{"compound": "InGa₄P₂As₃", "space_group": "R3m, #160", "method": "DD-r²SCANH", "computed minimum direct energy gap [eV]": 1.455}
{"compound": "CdZn3Te4", "space_group": "P-43m", "system": "on the lattice of PbZn3Te4", "method": "BLYP", "computed minimum direct energy gap [eV]": 0.200}
{"compound": "AgAl2S3I", "space_group": "Cm", "system": "on the lattice of AgGa2S3I", "method": "DD-r²SCANH", "computed minimum direct energy gap [eV]": 3.730}
{"compound": "Sc₈S₅O₇", "space_group": "C2, #5", "method": "HSE06", "computed minimum direct energy gap [eV]": 2.820}
{"compound": "Sr₂AsCl", "space_group": "R-3m, #166", "system": "(0001) in-plane biaxial strain of +3%", "method": "HSE06", "computed minimum direct energy gap [eV]": 2.078}
{"compound": "Ba₂SiO₄", "space_group": "Fddd, #70", "system": "with the lattice vectors of Sr₂SiO₄", "method": "DD-r²SCANH", "computed minimum direct energy gap [eV]": 7.604}
{"compound": "Fr₄BiAsN₄", "space_group": "Fmm2, #42", "method": "HSE06", "computed minimum direct energy gap [eV]": 0.702}
{"compound": "SiO₂", "space_group": "I-42d, #122", "measured": "SiO2 (P42/mnm): optical gap = 8.75 eV (single crystal, 290 K, optical absorption threshold)", "method": "r2SCAN", "computed minimum direct energy gap [eV]": 6.559}
{"compound": "SrAg₂SiS₄", "space_group": "I222, #23", "method": "HSE06", "computed minimum direct energy gap [eV]": 2.338, "harmonic mean of the directional hole effective masses [m0]": 0.424}
{"compound": "CdO", "space_group": "I4/m, #87", "measured": "CdO (Fm-3m): smallest direct gap = 2.28 eV", "method": "r²SCAN+rVV10", "computed minimum direct energy gap [eV]": 0.569}
{"compound": "AgLaTe₂", "space_group": "R-3m, #166", "method": "r²SCAN+D4", "computed minimum direct energy gap [eV]": 1.966}
{"compound": "KNaCdO₂", "space_group": "C2/m, #12", "system": "with the lattice vectors of RbNaCdO₂", "method": "HSE06", "computed minimum direct energy gap [eV]": 2.343}
{"compound": "ordered Sc₀.₅Al₀.₅N", "space_group": "P-4m2, #115", "system": "(001) in-plane biaxial strain of -1%", "method": "WC", "computed minimum direct energy gap [eV]": 2.867}
{"compound": "half-Heusler TiIrSb", "space_group": "F-43m", "system": "-1.2% uniaxial strain along [110]", "measured": "unstrained TiIrSb (F-43m): smallest direct gap = 2.4 eV (powder, diffuse reflectance)", "method": "DD-RSH-CAM", "computed minimum direct energy gap [eV]": 2.348}
{"compound": "AlSiTe₃", "space_group": "P-31m, #162", "method": "HSE06", "computed minimum direct energy gap [eV]": 1.873}
{"compound": "ThOHBr", "space_group": "R-3m, #166", "system": "with the lattice vectors of ThOHCl", "method": "r²SCAN+D3(BJ)", "computed minimum direct energy gap [eV]": 3.945}